{"formula": "Pb4STe3", "sg": "P4/mmm", "case": "+1% uniaxial strain along [001]", "xc": "optPBE-vdW", "strain energy [meV atom⁻¹]": 1.067, "uniaxial stress σ (positive in tension) [GPa]": 1.008}
{"formula": "Na2Fe2OSe2", "sg": "I4/mmm", "case": "spins parallel", "xc": "DFT (r2SCAN)", "electronic DOS in a window of about ±0.4 eV centered on the Fermi energy [states/eV per atom]": 0.301, "spin polarization around the Fermi energy [%]": -77.94, "largest atomic spin magnetic moment [μ_B]": 3.511, "expt.": "Na2Fe2OSe2 (I4/mmm): ordered moment 3 μB (powder, for Fe, 57Fe Mössbauer hyperfine field extrapolated to 0 K)"}
{"formula": "MgCdZnS3", "sg": "P63mc", "xc": "SCAN+rVV10", "CBM effective mass [m_e]": 0.20}
{"formula": "K2CdSn", "sg": "Cmcm", "xc": "SevenNet-0 (machine-learned potential)", "Hill-averaged shear modulus GH [GPa]": 6.49, "Hill-averaged Young's modulus [GPa]": 16.64, "νH": 0.282, "isotropic aggregate VP [km/s]": 2.536, "S-wave velocity of the polycrystalline material [km/s]": 1.397, "Debye temperature from elastic constants [K]": 137.2}
{"formula": "FeV3Ti2", "sg": "R-3m", "xc": "SevenNet-0 (machine-learned potential)", "minimum optical phonon frequency ω_min at the Γ point (imaginary modes negative) [cm⁻¹]": 75.28}
{"formula": "CGa4F6O", "sg": "R3m", "case": "at 1 GPa", "xc": "HSE06+D3", "calculated direct gap Eg,dir [eV]": 4.226}
{"formula": "AlCd2NaTe4", "sg": "I-42m", "xc": "MACE-MPA-0+D3(BJ) (machine-learned potential)", "remark": "doubtful: it relaxed to a cell whose proportions differ from the given one's by over 8%", "Hill-averaged shear modulus GH [GPa]": 6.19, "Hill-averaged Young's modulus [GPa]": 16.99, "single-crystal elastic constant C11 [GPa]": 55.23, "single-crystal elastic constant C12 [GPa]": 28.77, "single-crystal elastic constant C13 [GPa]": 28.14, "single-crystal elastic constant C33 [GPa]": 20.42}
{"formula": "SnPb7Se8", "sg": "Fm-3m", "case": "-1% (001) biaxial strain", "xc": "DFT (r2SCAN)", "average volume per atom [Å^3/atom]": 28.7}